First-principles data

Formula & Space group & Method & Remark & Result & measured \\
\hline
ilmenite CoTiO3 & - & r2SCAN+U & - & unit-cell edge length a 5.080 angstrom; cell parameter along the c axis 13.897 angstrom & a = 5.066, c = 13.918 Å (ilmenite type, 298 K, X-ray diffraction) \\
spinel CdFe2O4 & - & vdW-DF-cx & - & unit-cell edge length a 8.677 angstrom & a = 8.69 Å (cF56) \\
monoclinic Ba3V4O13 & C2/c, #15 & revPBE & it relaxed far from the starting structure & unit-cell edge length a 15.839 angstrom; lattice constant b 9.374 angstrom; cell parameter along the c axis 10.500 angstrom; interaxial angle β 108.48 ° & a = 16.107, b = 8.949, c = 10.171 Å (powder XRD, on the paper's own axes) \\
NaCl-type YbP & - & rev-vdW-DF2 & - & unit-cell edge length a 5.578 angstrom & a = 5.551 Å (diffraction) \\
cubic CuF & F-43m, #216 & AM05 & - & unit-cell edge length a 4.791 angstrom & - \\
orthorhombic Th2S3 & Pnma, #62 & DFT-r2SCAN & - & unit-cell edge length a 10.879 angstrom; lattice constant b 3.931 angstrom; cell parameter along the c axis 10.995 angstrom & a = 10.99, b = 3.96, c = 10.85 Å (diffraction, on the paper's own axes) \\
trigonal CaI2 & P-3m1, #164 & DFT-PBE & - & unit-cell edge length a 4.544 angstrom; cell parameter along the c axis 7.864 angstrom & a = 4.48, c = 6.96 Å (diffraction) \\
Magnéli phase W10O29 & - & vdW-DF2 & - & unit-cell edge length a 12.323 angstrom; lattice constant b 3.854 angstrom; cell parameter along the c axis 24.214 angstrom; interaxial angle β 94.38 ° & a = 12.08, b = 3.782, c = 23.62 Å (polycrystal, powder X-ray diffraction, on the paper's own axes) \\
malayaite (CaSnSiO5) & - & DFT-HSE06 & - & unit-cell edge length a 6.722 angstrom; lattice constant b 8.884 angstrom; cell parameter along the c axis 7.195 angstrom; interaxial angle β 113.70 ° & a = 6.668 Å (X-ray diffraction, on the paper's own axes) \\
orthorhombic Ag2GeS3 & Cmc21, #36 & r2SCAN+D4 & - & unit-cell edge length a 11.723 angstrom; lattice constant b 7.020 angstrom; cell parameter along the c axis 6.421 angstrom & a = 11.788, b = 7.075, c = 6.343 Å (300 K, synchrotron powder XRD, on the paper's own axes) \\
InN & - & SCAN & - & unit-cell edge length a 3.541 angstrom; cell parameter along the c axis 5.718 angstrom & a = 3.545, c = 5.703 Å (wurtzite, polycrystal, c-axis oriented) \\
cubic Laves phase LuFe2 & - & HSEsol & - & unit-cell edge length a 7.325 angstrom & a = 7.222 Å (C15 Cu2Mg type) \\